Calculated properties

With TM, we obtain for Sr2IrGe (space group R3m) a formation energy of -0.42 eV atom⁻¹.
With HSE06+D3(BJ), we obtain for C2N4O4S3 (space group C2/c) (3 GPa) an average volume per atom of 13.1 Å^3/atom. When C2N4O4S3 (C2/c) at ambient pressure is measured, the volume is 15.61 Å³/atom (293 K, diffraction).
With LDA (VWN), we obtain for Co2Al2Pb (space group P-3m1) a density of states within about 0.2 eV of the Fermi energy of 0.707 states/eV per atom.
Calculations on NaMgSbCl6 (space group P312) with DFT-PBEsol yield a frequency of the lowest Γ-point optical mode (negative values denote imaginary frequencies) of 37.67 1/cm, an orientationally averaged electronic relative permittivity εr,∞ of 3.496, a directionally averaged long-wavelength refractive index of 1.870 and a refractive index difference ne − no of -0.141.
With r²SCAN+D3(BJ), we obtain for ordered Hf0.5Ti0.5SnSeTe3 (space group P1) an average volume per atom of 29.9 Å^3/atom.
With SCAN, we obtain for ordered YTe0.5S0.5 (space group R3m) a density of states within about 0.2 eV of the Fermi energy of 0.178 states/eV per atom and a Fermi velocity averaged over the Fermi surface of 3.285 10⁵ m/s.
With DD-RSH-CAM, we obtain for SnH3BrClF (space group Pnma) a calculated minimum direct band gap of 6.334 eV.
Calculations on AgZn2GaO4 (space group Ama2) with DFT-HSE06 yield a median photon energy hν for optical transitions of 7.830 eV.
Calculations on cubic Laves phase ZrCo2 with DFT-PBEsol (remark: without LO-TO splitting) yield a maximum zone-center phonon frequency (no LO-TO splitting) of 311 1/cm.
With DFT-r2SCAN, we obtain for BaRhRuSn2 (space group P4/nmm) (remark: doubtful) a n(589 nm) of 2.144.
With DFT (LDA), we obtain for TaCoNiAl5 (space group Pmm2) (using the TaNbNiAl5 cell parameters) a calculated bandgap energy of 0.00 eV.
With DFT-PBEsol, we obtain for TaCo6Ti5 (space group Cmmm) a lattice parameter along the a axis of 4.168 Å, a cell parameter along the b axis of 12.50 Å, a c-axis length of 5.925 Å, a calculated density of 8.324 g/cm³, a mean nearest-neighbour distance of 2.538 Å and a shortest bond length from Ti to its first coordination sphere of 2.530 Å.
Calculations on B19 TiAu martensite (uniaxial strain ε = -1.5% along [010]) with PBEsol+SOC yield a density of states within about 0.2 eV of the Fermi energy of 0.956 states/eV per atom and a largest magnitude of the atomic orbital moment μL of 0.006 μB.
Calculations on MoIr3 (space group I4/mmm) with DFT-r2SCAN yield a density of states within about 0.2 eV of the Fermi energy of 0.831 states/eV per atom and a Fermi velocity averaged over the Fermi surface of 4.663 10⁵ m/s.
With DFT-r2SCAN, we obtain for TiVGe4 (space group F222) (biaxially strained by +2.4% in the (001) plane) a lattice parameter along the a axis of 5.043 Å, a cell parameter along the b axis of 8.708 Å, a c-axis length of 8.569 Å, a calculated density of 6.872 g/cm³, a mean nearest-neighbour distance of 2.586 Å and a shortest bond length from Ti to its first coordination sphere of 2.584 Å.
Calculations on K3OsS4 (space group I4/mmm) with MACE-MPA-0 (machine-learned potential) (remark: doubtful: it relaxed to a cell whose proportions differ from the given one's by over 8%) yield a GH of 9.20 GPa, an aggregate Young's modulus Y (VRH) of 24.12 GPa, a C11 of 44.43 GPa, a C12 of 26.71 GPa, a C13 of 12.14 GPa and a C33 of 21.46 GPa.
With HSE12, we obtain for Na4BaAs2 (space group R-3m) (biaxially strained by +1% in the (10-10) plane) a calculated bandgap energy of 1.34 eV.
With DFT-PBEsol, we obtain for AuGaGeSe4 (space group I-4) a bulk modulus of 39 GPa.
Calculations on Sc4CoPd2Zn (space group R-3m) with DFT-PBEsol yield a formation energy of -0.62 eV atom⁻¹.
With DFT-r2SCAN, we obtain for Pd2Ag (space group I4/mmm) a Debye temperature from elastic wave velocities of 283.9 K.
With OFR2, we obtain for RbCrS2O8 (space group P-3) a magnetization M of 0.25 μB per atom. Measurements on it find a saturation moment per atom of 0.25 μB (powder, 1.8 K, magnetisation against field).
With DFT-r2SCAN, we obtain for Ba2AuCuP2 (space group P-6m2) (at 6 GPa) an average volume per atom of 22.8 Å^3/atom.
Calculations on PbGe3C2 (space group P3m1) (biaxially strained by -1.5% in the (11-20) plane) with r²SCAN+D3(BJ) yield a density of states within about 0.2 eV of the Fermi energy of 0.101 states/eV per atom.
With DFT (LDA), we obtain for chalcopyrite cadmium tin phosphide (+1.8% shear deformation between [110] and [001]) (remark: doubtful: the gap is so narrow that the bands may be inverted) a harmonic mean of the directional hole effective masses of 0.073 m_0.